Within PET-OMAD-S (machine-learned potential), rhombohedral KNbO₃ (biaxial ε_∥ = -3%, (112̄0) plane) is found to have a cell volume per atom of 12 Å³ per atom. Experiment gives unstrained KNbO3 (P4mm) a volume of 12.98 Å³/atom (diffraction).

ordered Mg₀.₅Cd₀.₅Te (space group Amm2, No. 38) (+3% axial strain in the [010] direction) was studied in DFT-PBEsol, where its cell volume per atom equals 34 Å³ per atom.